DFT results

When Y₂CoMnO₆ (space group P-6m2) is calculated with MACE-MPA-0 (machine-learned potential), the Voigt–Reuss–Hill shear modulus is 50.71 GPa, the Hill-averaged Young's modulus is 136.2 GPa, the C11 is 180.3 GPa, the C12 is 114.4 GPa, the C13 is 126.6 GPa and the C33 is 217.4 GPa.

We ran GGA-PBEsol on MoGeSi (space group I4mm) and found that its Voigt–Reuss–Hill shear modulus is 161.3 GPa, its Hill-averaged Young's modulus is 380.5 GPa, its C11 is 364.9 GPa, its C12 is 123.9 GPa, its C13 is 94.74 GPa and its C33 is 424.9 GPa.

We ran PET-OMat-S (machine-learned potential) on W₅Te₈ (space group P-3m1) and found that its Voigt–Reuss–Hill shear modulus is 36.78 GPa, its Hill-averaged Young's modulus is 93.29 GPa, its C11 is 102.3 GPa, its C12 is 36.47 GPa, its C13 is 55.94 GPa and its C33 is 107.5 GPa.

When IrPdNi₂Ge₄ (space group Pm) is calculated with SevenNet-0 (machine-learned potential), the Voigt–Reuss–Hill shear modulus is 26.07 GPa, the Hill-averaged Young's modulus is 73.55 GPa, the Poisson's ratio (Voigt–Reuss–Hill average) is 0.410, the speed of sound (longitudinal, polycrystalline) is 4.187 km/s, the shear sound speed (polycrystalline) is 1.631 km/s and the elastic Debye temperature θD is 223.4 K.

When B1 NaH is calculated with GGA-PBEsol, the Voigt–Reuss–Hill shear modulus is 20.43 GPa, the Hill-averaged Young's modulus is 47.80 GPa, the C11 is 47.79 GPa, the C12 is 12.29 GPa and the C44 is 22.45 GPa.

We ran PET-MAD-S 1.6 (machine-learned potential) on InGaAlP3 (space group P3m1) (on the lattice of InGaAlAs3) and found that its Voigt–Reuss–Hill shear modulus is 37.79 GPa, its Hill-averaged Young's modulus is 89.56 GPa, its C11 is 102.2 GPa, its C12 is 22.97 GPa, its C13 is 15.99 GPa and its C33 is 112.0 GPa.

We ran GGA-PBE on TiSiO₄ (space group Cmmm) and found that its Voigt–Reuss–Hill shear modulus is 144.4 GPa and its Hill-averaged Young's modulus is 359.8 GPa.

We ran PET-OMat-S (machine-learned potential) on Pb₇S₄Se₃ (space group R-3m) and found that its Voigt–Reuss–Hill shear modulus is 24.72 GPa, its Hill-averaged Young's modulus is 63.27 GPa, its C11 is 79.59 GPa, its C12 is 26.62 GPa, its C13 is 37.92 GPa and its C33 is 67.42 GPa.

When HfTiC2 (space group Pmmn) is calculated with PET-MAD-S 1.6 (machine-learned potential), the Voigt–Reuss–Hill shear modulus is 176.2 GPa, the Hill-averaged Young's modulus is 418.7 GPa, the Poisson's ratio (Voigt–Reuss–Hill average) is 0.188, the speed of sound (longitudinal, polycrystalline) is 7.089 km/s, the shear sound speed (polycrystalline) is 4.395 km/s and the elastic Debye temperature θD is 641.2 K.

When ScSbO₃ (space group R-3) is calculated with MACE-MPA-0 (machine-learned potential) (remark: doubtful: it relaxed to a cell whose proportions differ from the given one's by over 8%), the Voigt–Reuss–Hill shear modulus is 26.86 GPa, the Hill-averaged Young's modulus is 69.38 GPa, the C11 is 168.5 GPa, the C12 is 81.42 GPa, the C13 is 21.74 GPa and the C33 is 44.89 GPa.

When RuPt2NiSi4 (space group Pm) is calculated with MACE-MPA-0 (machine-learned potential), the Voigt–Reuss–Hill shear modulus is 80.26 GPa, the Hill-averaged Young's modulus is 211.0 GPa, the Poisson's ratio (Voigt–Reuss–Hill average) is 0.314, the speed of sound (longitudinal, polycrystalline) is 5.531 km/s, the shear sound speed (polycrystalline) is 2.878 km/s and the elastic Debye temperature θD is 396.1 K.

When NiSnO3 (space group R3c) is calculated with rigid-ion Morse (force field), the Voigt–Reuss–Hill shear modulus is 100.4 GPa, the Hill-averaged Young's modulus is 255.4 GPa, the C11 is 317.9 GPa, the C12 is 118.7 GPa, the C13 is 125.3 GPa and the C33 is 310.0 GPa.

We ran PET-MAD-S 1.6 (machine-learned potential) on B1 PbS (initially in the B1 phase) and found that its Voigt–Reuss–Hill shear modulus is 27.54 GPa, its Hill-averaged Young's modulus is 71.12 GPa, its C11 is 130.9 GPa, its C12 is 19.63 GPa, its C44 is 16.49 GPa and its Poisson's ratio (Voigt–Reuss–Hill average) is 0.291. In the lab, PbS (Fm-3m) shows a shear modulus of 34.3 GPa (treated as isotropic solid), a Young's modulus of 70.2 GPa (300 K, from measured sound speeds, ultrasonic pulse-echo), a C11 of 127 GPa (galena, single crystal, 298 K), a C12 of 29.8 GPa (cubic), a C44 of 24.8 GPa (cubic) and a Poisson's ratio of 0.28 (300 K, ultrasonic pulse-echo).

When WO₃ (space group Pm-3m) (keeping the ReO₃ lattice) is calculated with r2SCAN+SOC, the Voigt–Reuss–Hill shear modulus is 144.7 GPa, the Hill-averaged Young's modulus is 374.5 GPa, the C11 is 774.9 GPa, the C12 is 67.24 GPa and the C44 is 71.48 GPa.

We ran MACE-MPA-0 (machine-learned potential) on TiO (space group Fm-3m) and found that its Voigt–Reuss–Hill shear modulus is 70.86 GPa, its Hill-averaged Young's modulus is 191.8 GPa, its C11 is 351.2 GPa, its C12 is 150.8 GPa, its C44 is 56.04 GPa and its Poisson's ratio (Voigt–Reuss–Hill average) is 0.353.

When CdZnSe₂ (space group I-42d) is calculated with MACE-MPA-0 (machine-learned potential), the Voigt–Reuss–Hill shear modulus is 18.06 GPa, the Hill-averaged Young's modulus is 48.02 GPa, the C11 is 61.89 GPa, the C12 is 40.88 GPa, the C13 is 40.05 GPa and the C33 is 57.65 GPa.

We ran PET-OMat-S (machine-learned potential) on ZrTaGe₂ (space group R-3m) and found that its Voigt–Reuss–Hill shear modulus is 42.66 GPa, its Hill-averaged Young's modulus is 115.2 GPa, its C11 is 185.2 GPa, its C12 is 80.20 GPa, its C13 is 117.5 GPa and its C33 is 150.7 GPa.

When TaNb₂MoCo₈ (space group P3m1) is calculated with SevenNet-0 (machine-learned potential), the Voigt–Reuss–Hill shear modulus is 50.56 GPa, the Hill-averaged Young's modulus is 141.0 GPa, the C11 is 304.2 GPa, the C12 is 186.4 GPa, the C13 is 178.8 GPa and the C33 is 307.6 GPa.

We ran PET-OMAD-S+D3(BJ) (machine-learned potential) on Cd₂AsI (space group P3m1) and found that its Voigt–Reuss–Hill shear modulus is 6.96 GPa, its Hill-averaged Young's modulus is 19.50 GPa, its C11 is 70.22 GPa, its C12 is 42.47 GPa, its C13 is 10.19 GPa and its C33 is 47.69 GPa.

When In₂PAs (space group P-4m2) is calculated with r2SCAN+D3(BJ), the Voigt–Reuss–Hill shear modulus is 32.26 GPa, the Hill-averaged Young's modulus is 83.16 GPa, the C11 is 116.1 GPa, the C12 is 28.71 GPa and the C13 is 51.82 GPa.

When In₂GaAl₃N₆ (space group P3m1) is calculated with PET-OMAD-S+D3(BJ) (machine-learned potential), the Voigt–Reuss–Hill shear modulus is 153.4 GPa, the Hill-averaged Young's modulus is 376.9 GPa, the C11 is 453.8 GPa, the C12 is 143.4 GPa, the C13 is 87.44 GPa and the C33 is 540.4 GPa.

When rutile ZnF₂ is calculated with GGA-PBEsol, the Voigt–Reuss–Hill shear modulus is 35.33 GPa, the Hill-averaged Young's modulus is 95.95 GPa, the C11 is 126.6 GPa, the C12 is 99.49 GPa and the C13 is 95.12 GPa. As measured, it has a shear modulus of 39.4 GPa, a C11 of 125.5 GPa, a C12 of 91.8 GPa and a C13 of 83 GPa.

We ran PET-MAD-S 1.6 (machine-learned potential) on BaCa₂F₆ (space group P-3m1) and found that its Voigt–Reuss–Hill shear modulus is 29.13 GPa, its Hill-averaged Young's modulus is 77.22 GPa, its C11 is 104.7 GPa, its C12 is 58.52 GPa, its C13 is 53.26 GPa and its C33 is 124.3 GPa.

We ran PET-OMat-S (machine-learned potential) on BaPI (space group Cc) and found that its Voigt–Reuss–Hill shear modulus is 9.09 GPa and its Hill-averaged Young's modulus is 24.41 GPa.

We ran PET-OMat-S (machine-learned potential) on CoPt₂Si₆ (space group I4/mmm) and found that its Voigt–Reuss–Hill shear modulus is 24.80 GPa, its Hill-averaged Young's modulus is 70.48 GPa, its C11 is 206.4 GPa, its C12 is 92.19 GPa, its C13 is 136.9 GPa and its C33 is 204.1 GPa.

We ran SevenNet-l3i5 (machine-learned potential) on ScTaO₄ (space group Pnc2) and found that its Voigt–Reuss–Hill shear modulus is 67.28 GPa, its Hill-averaged Young's modulus is 177.3 GPa, its Poisson's ratio (Voigt–Reuss–Hill average) is 0.318, its speed of sound (longitudinal, polycrystalline) is 6.129 km/s, its shear sound speed (polycrystalline) is 3.168 km/s and its elastic Debye temperature θD is 461.6 K.

We ran PET-OMat-S (machine-learned potential) on Tl4Au6S5 (space group P31m) and found that its Voigt–Reuss–Hill shear modulus is 1.86 GPa, its Hill-averaged Young's modulus is 5.21 GPa, its C11 is 15.17 GPa, its C12 is 9.17 GPa, its C13 is 5.86 GPa and its C33 is 9.38 GPa.

We ran GGA-PBEsol on NaAsSeTe (space group R3m) and found that its Voigt–Reuss–Hill shear modulus is 22.41 GPa, its Hill-averaged Young's modulus is 56.45 GPa, its C11 is 82.80 GPa, its C12 is 22.96 GPa and its C13 is 22.87 GPa.

We ran MACE-MPA-0 (machine-learned potential) on In3GaSb4 (space group R3m) and found that its Voigt–Reuss–Hill shear modulus is 18.65 GPa, its Hill-averaged Young's modulus is 48.82 GPa, its C11 is 72.87 GPa, its C12 is 29.42 GPa, its C13 is 24.37 GPa and its C33 is 80.69 GPa.

When ZnO is calculated with GGA-PBEsol, the Voigt–Reuss–Hill shear modulus is 40.83 GPa, the Hill-averaged Young's modulus is 112.0 GPa, the C11 is 204.0 GPa, the C12 is 123.8 GPa and the C13 is 108.9 GPa. As measured, ZnO (P63mc) has a shear modulus of 45 GPa (hexagonal, polycrystal, 293 K), a Young's modulus of 127 GPa, a C11 of 207 GPa (wurtzite, 298 K), a C12 of 121.1 GPa (single crystal, 300 K) and a C13 of 106.1 GPa (wurtzite, 298 K).

When Ru₂Ni (space group C2/m) is calculated with MACE-MPA-0 (machine-learned potential), the Voigt–Reuss–Hill shear modulus is 124.0 GPa and the Hill-averaged Young's modulus is 321.3 GPa.

We ran PET-OMAD-S (machine-learned potential) on In₂Ga₂AlN₅ (space group C222₁) and found that its Voigt–Reuss–Hill shear modulus is 74.53 GPa, its Hill-averaged Young's modulus is 193.7 GPa, its maximum phonon frequency at Γ (simulation cell) is 699.1 cm⁻¹, its E − E(Imm2 ordering) is -1.175 meV per atom, its Poisson's ratio (Voigt–Reuss–Hill average) is 0.299 and its HV (empirical estimate) is 11.26 GPa.